With LDA, we obtain for GaFe3 (Immm, orthorhombic) (uniaxial strain ∥ [010]: +1%) an atomic volume of 10.9 Å³ per atom. In the lab, unstrained GaFe3 (Pm-3m) shows a volume of 12.67 Å³/atom (diffraction). With HSE06, we obtain for CuRhScSi2 (F222, orthorhombic) an atomic volume of 14.9 Å³ per atom. Calculations on InNaCs2I4 (P2/m, monoclinic) with MACE-MPA-0 (machine-learned potential) yield an atomic volume of 49.2 Å³ per atom. Calculations on Al4TeSeS2Br4 (P1) with r2SCAN+D3(BJ) yield an atomic volume of 28.7 Å³ per atom. With r2SCAN+D3(BJ), we obtain for O (P4_2/mnm, tetragonal) (remark: doubtful) an atomic volume of 18.0 Å³ per atom. Calculations on zinc-blende BeSe (F-43m) (at 10 GPa) with SOGGA11 yield an atomic volume of 15.4 Å³ per atom. Calculations on SnZnCo2 (I4/mmm, tetragonal) with MACE-MPA-0 (machine-learned potential) yield an atomic volume of 13.4 Å³ per atom. With PBEsol, we obtain for NbAg3S2TeSe (Cm, monoclinic) ((001) biaxial strain, ε = +1%) an atomic volume of 28.0 Å³ per atom. With optB88-vdW, we obtain for V2NbC (Cmcm, orthorhombic) an atomic volume of 12.0 Å³ per atom. Calculations on SrPbTe2 (R-3m) with r2SCAN yield an atomic volume of 36.6 Å³ per atom. With PBEsol, we obtain for B1 ZrN (uniaxial strain ∥ [111]: +1.5%) an atomic volume of 11.9 Å³ per atom. Experiment gives unstrained ZrN (Fm-3m) a volume of 11.99 Å³/atom (diffraction). With AM05, we obtain for ordered Sn0.5Si0.5O2 (I4_1/a, tetragonal) an atomic volume of 9.9 Å³ per atom. With GFN1-xTB (tight binding), we obtain for Ga4N3As (P3m1, trigonal) an atomic volume of 15.7 Å³ per atom. With r2SCAN, we obtain for SnCaSr2TeSe3 (Pm, monoclinic) an atomic volume of 30.6 Å³ per atom. With PBE0, we obtain for NaKRbSb (F-43m, cubic) an atomic volume of 34.8 Å³ per atom. With r2SCAN+D3(BJ), we obtain for Al3Mg3Sb3SO2 (Cm, monoclinic) an atomic volume of 21.9 Å³ per atom. Calculations on Cu2Sc2Ba3O5Te2 (I4/mmm, tetragonal) with SevenNet-0 (machine-learned potential) yield an atomic volume of 19.3 Å³ per atom. With PET-OMat-S (machine-learned potential), we obtain for Ga4AlN4P (Cm, monoclinic) an atomic volume of 13.0 Å³ per atom. Calculations on CuPd3 (I4/mmm, tetragonal) with EAM (force field) yield an atomic volume of 14.1 Å³ per atom. Calculations on NbCrBa2S6 (Fm-3m, cubic) with HISS (remark: not the ground state) yield an atomic volume of 22.2 Å³ per atom. With HISS, we obtain for Pt5YTe (P4/mmm, tetragonal) an atomic volume of 18.0 Å³ per atom. Calculations on InCd2KSe4 (I-42m, tetragonal) with r2SCAN+D3(BJ)-ATM (remark: doubtful: it relaxed to a cell whose proportions differ from the given one's by over 8%) yield an atomic volume of 29.5 Å³ per atom. With r2SCAN, we obtain for ZnNi3Ag2 (P4/mmm, tetragonal) an atomic volume of 13.0 Å³ per atom. Calculations on ordered Al0.6Ga0.4P0.2As0.8 (Imm2, orthorhombic) with PBEsol yield an atomic volume of 22.3 Å³ per atom.